DFT results

[GGA-PBE] murashkoite (FeP): mean atomic volume = 11.5 Å3/atom; vs experimental value: volume 11.80 Å³/atom (diffraction)
[GGA-PBE] IrPtGeSi (space group Pm), -1% biaxial strain in the (010) plane: mean atomic volume = 15.5 Å3/atom
[r²SCAN] ordered Sn₀.₅Ge₀.₅ (space group No. 216): mean atomic volume = 28.6 Å3/atom
[rev-vdW-DF2] TaPtS2Se2 (space group C2/m): mean atomic volume = 21.8 Å3/atom
[r²SCAN] Ir2NiSi6 (space group I4/mmm): mean atomic volume = 14.5 Å3/atom
[PET-OMat-S (machine-learned potential)] BiNiO3 (space group P4mm): mean atomic volume = 12.0 Å3/atom
[r²SCAN] ordered Pd₂Ge₀.₇₅Si₀.₂₅ (space group No. 25): mean atomic volume = 14.8 Å3/atom
[GFN1-xTB (tight binding)] ordered AlP₀.₂₅As₀.₇₅ (space group No. 8), ordered Cm structure with 46% unlike-atom pairs: mean atomic volume = 21.5 Å3/atom
[SevenNet-0 (machine-learned potential)] RuCoGeSi (space group No. 99): mean atomic volume = 12.4 Å3/atom
[GGA-PBE] LiYZn₆P₅ (space group No. 107): mean atomic volume = 18.8 Å3/atom
[MACE-MPA-0 (machine-learned potential)] Ta₃CN₂ (space group No. 194): mean atomic volume = 11.0 Å3/atom
[EAM (force field)] AlWMo₂ (space group No. 10), +1.6% biaxial strain parallel to (100): mean atomic volume = 16.7 Å3/atom
[GGA-PBEsol] L12 NiPt3 (space group Pm-3m): mean atomic volume = 14.0 Å3/atom
[Stillinger-Weber (force field)] CdHg₄ZnTe₆ (space group No. 8): mean atomic volume = 32.8 Å3/atom
[PET-OMat-S (machine-learned potential)] CaMnBi₂ (space group No. 119), uniaxial strain ε = +1.5% along [100]: mean atomic volume = 28.0 Å3/atom; vs experimental value: unstrained CaMnBi2 (P4/nmm): volume 28.05 Å³/atom (diffraction)
[Stillinger-Weber (force field)] CdHgZnTe₃ (space group No. 44), +3% biaxial strain parallel to (001): mean atomic volume = 32.7 Å3/atom
[GGA-PBE] RuCo (space group C2/m), +2.25% uniaxial strain along [010]: mean atomic volume = 12.4 Å3/atom
[non-SCC DFTB (tight binding)] α-quartz SiO2 (space group P3221), at 16 GPa: mean atomic volume = 9.6 Å3/atom; vs experimental value: SiO2 (P3221) at ambient pressure: volume 12.54 Å³/atom (diffraction)
[PBE+U] GdSmB₁₂ (space group No. 123): mean atomic volume = 9.9 Å3/atom
[PBE+D3(BJ)] ordered GaTe₀.₅Se₀.₅ (space group No. 164), uniaxial strain ε = -1.2% along [0001]: mean atomic volume = 27.0 Å3/atom
[rev-vdW-DF2] CuGaTe₂ (space group No. 160): mean atomic volume = 23.3 Å3/atom
[MACE-MPA-0+D3(BJ) (machine-learned potential)] Li2O (space group Fm-3m): mean atomic volume = 8.0 Å3/atom; vs experimental value: volume 8.23 Å³/atom (diffraction)
[MACE-MPA-0 (machine-learned potential)] RhAg (space group Cmmm): mean atomic volume = 16.1 Å3/atom
[SevenNet-l3i5 (machine-learned potential)] ordered Mg₀.₃₇₅Zn₀.₆₂₅O (space group No. 6), ordered Pm structure with 42% unlike-atom pairs: mean atomic volume = 12.3 Å3/atom